DFT results

tetragonal PbTiO3 in P4mm by v2-sregTM → computed widest gap near the Fermi level 1.929 eV, computed gap between filled and empty levels 1.929 eV
A15 Nb3Sn in Pm-3n by DFT-r2SCAN → formation energy -0.22 eV/atom; vs measured: NbSn0.3333 (alloy, Pm-3n): formation enthalpy -21.59 kJ/mol (298 K, Knudsen effusion mass spectrometry at high temperature)